1. CaPd2As2 [I4/mmm]: r2SCAN electronic density of states near the Fermi level (within about 0.2 eV) 0.363 states/eV per atom
2. cuprite-type silver(I) oxide, (110) plane strained biaxially by -1.6%: MACE-MPA-0+D3(BJ) (machine-learned potential) volume per atom 18.0 Å^3/atom; vs lab value: unstrained Ag2O (Pn-3m): volume 17.98 Å³/atom (diffraction)
3. TiSiC2 [P63mc, no. 186]: PBE lattice parameter a 3.192 Å, unit-cell parameter c 10.72 Å, ρ 3.510 g/cm^3, nearest-neighbor distance averaged over all atoms 1.940 Å, smallest first-neighbour distance of titanium 2.005 Å, first-shell Ti bond distance (max.) 2.084 Å
4. MnGa2Se4 [I-42m]: HSE06 maximum local spin moment 4.444 μB; vs lab value: MnGa2Se4 (I-4): ordered moment 4.8 μB (for Mn, neutron powder diffraction at 4.2 and 3 K)